Computed values

Within r2SCAN0, Cu<sub>4</sub>Zr<sub>2</sub>Te<sub>5</sub>S [Cm] is found to have a computed band gap of 1.58 eV. Au<sub>2</sub>GaPb<sub>2</sub> [Cmc2<sub>1</sub>] was studied in DFT-HSE06, where its computed band gap equals 0.00 eV. Within SCAN, Bi<sub>2</sub>TeO<sub>6</sub> [Aea2] (+0.75% biaxial strain in the (001) plane) is found to have a computed band gap of 1.82 eV. Within DD-PBE0, Hf<sub>2</sub>ZrPbO<sub>8</sub> [P-42m] is found to have a computed band gap of 3.83 eV. In experiments on unstrained LiO (P63/mmc), the optical gap is 3.0 eV (powder, 295 K, UV/Vis diffuse reflectance). hexagonal LiO [P63/mmc] (-3% biaxial strain in the (10-10) plane) was studied in DFT-HSE06, where its computed band gap equals 4.81 eV. AgInTeS [I212121] (-2% uniaxial strain along [100]) was studied in HSE06@PBE, where its computed band gap equals 1.02 eV. KMg<sub>4</sub>Bi<sub>3</sub> [P4/mmm] was studied in TM, where its computed band gap equals 0.29 eV. Within HSE12s, Mo<sub>2</sub>CrTaN<sub>4</sub> [P-3m1] (on the lattice of Mo2CrRuN4) is found to have a computed band gap of 0.00 eV. Within RS-DDH, C<sub>10</sub>H<sub>8</sub>N<sub>2</sub> [P2<sub>1</sub>/c] is found to have a computed band gap of 5.80 eV. Fr<sub>4</sub>ZnP<sub>2</sub> [R-3m] (on the lattice of Fr4CdP2) was studied in DFT-r2SCAN, where its computed band gap equals 0.56 eV. Within WC, GeSi7 [R-3m] is found to have a computed band gap of 0.25 eV. Within evGW@r2SCAN, Li8SnGeO8 [Amm2] (+1.5% shear strain between [010] and [001]) is found to have a computed band gap of 6.80 eV.